| formula | symmetry | case | theory | remark | bulk modulus [GPa] | measured |
|---|---|---|---|---|---|---|
| BTaO4 | I41/amd | - | MACE-MPA-0 (machine-learned potential) | - | 262 | - |
| SnZnS2 | Cm | - | MACE-MPA-0+D3(BJ) (machine-learned potential) | doubtful: it relaxed to a cell whose proportions differ from the given one's by over 8% | 45 | - |
| TlCl | Fm-3m | - | DFT (LDA) | - | 30 | TlCl (cubic, Pm-3m): bulk modulus 23.56 GPa |
| monoclinic Mo3Si3C5 | Cm | - | PET-OMat-S (machine-learned potential) | - | 200 | - |
| orthorhombic ordered Ta0.25Nb0.75W | Cmmm | - | PET-MAD-S 1.6 (machine-learned potential) | - | 165 | - |
| rhombohedral Zr5Al2C3 | R-3m | - | SevenNet-l3i5 (machine-learned potential) | - | 129 | - |
| rhombohedral NaAsSSe | R3m | - | DFT (PBE) | - | 45 | - |
| fcc Ni | - | - | DFT (PBE) | doubtful | 206 | bulk modulus 187.6 GPa (0 K) |
| ScZn2Se3F | P-6m2 | - | PET-MAD-S 1.6 (machine-learned potential) | - | 90 | - |
| monoclinic Pb2LaPS6 | C2/m | - | PET-MAD-S 1.6 (machine-learned potential) | - | 52 | - |
| Be2RuPt | P4/mmm | - | DFT (PBEsol) | - | 238 | - |
| cubic InAlO3 | Pm-3m | - | SevenNet-0 (machine-learned potential) | - | 188 | - |
| monoclinic Y2GaVO7 | Cm | - | SevenNet-l3i5 (machine-learned potential) | - | 108 | - |
| cubic Ru | Fm-3m | - | DFT (LDA) | - | 367 | Ru (P63/mmc): bulk modulus 310.6 GPa (single crystal, 298 K, Reuss value from single-crystal elastic constants) |
| hexagonal NiAl9 | P-6m2 | - | MACE-MPA-0 (machine-learned potential) | - | 81 | - |
| tetragonal La2FeAlO6 | P4/mmm | - | PET-OMat-S (machine-learned potential) | - | 128 | - |
| trigonal Al6PAs5 | P3m1 | - | GFN1-xTB (tight binding) | - | 68 | - |
| rhombohedral SrZrSb2 | R-3m | - | PET-MAD-S 1.6 (machine-learned potential) | - | 53 | - |
| Hf3TiN4 | Pm-3m | - | DFT (r2SCAN) | - | 289 | - |
| tetragonal CaZn2Ga2 | P4/nmm | - | SevenNet-l3i5 (machine-learned potential) | - | 58 | - |
| trigonal ordered AlTe0.5Se0.25S0.25 | P3m1 | - | PET-OMat-S+D3(BJ) (machine-learned potential) | - | 28 | - |
| orthorhombic WMo2 | Fmmm | - | PET-MAD-S 1.6 (machine-learned potential) | - | 193 | - |
| orthorhombic Ge | Cmcm | - | SevenNet-l3i5 (machine-learned potential) | - | 43 | Ge (diamond, Fd-3m): bulk modulus 75 GPa (single crystal, adiabatic) |
| InSb | F-43m | on the lattice of GaSb | DFT (PBE) | - | 86 | unstrained InSb (zincblende, F-43m): bulk modulus 47 GPa |